## AlB2-type ScB2 (space group No. 191)
PBE results
V/N: 10 Å^3/atom
expt.: volume 10.08 Å³/atom (diffraction)

## V-Ni-Al compound VNi15Al4 (space group No. 123)
PBE results
V/N: 11 Å^3/atom

## HfZr2WC4 (hafnium zirconium tungsten carbide) (space group No. 8), -0.5% uniaxial strain parallel to [001]
PET-OMAD-S (machine-learned potential) results
V/N: 12 Å^3/atom

## SiC (space group No. 156)
GFN1-xTB (tight binding) results
V/N: 12 Å^3/atom
expt.: SiC (27-layer polytype, R3m): volume 10.34 Å³/atom (diffraction)